Computed values

GGA-PBE predicts that MnLi$_5$NaCl$_8$ [Immm, #71] has a V/N of 19.6 Å3/atom. r²SCAN predicts that Mn$_3$Ca$_2$O$_8$ [C2/m, #12] has a maximum site-projected spin moment of 2.858 μB. In the lab, it shows an ordered moment of 2.5 μB (for Mn, give or take 0.2, the larger of two Mn sites' moments, at 4 K, by neutron diffraction, on a powder).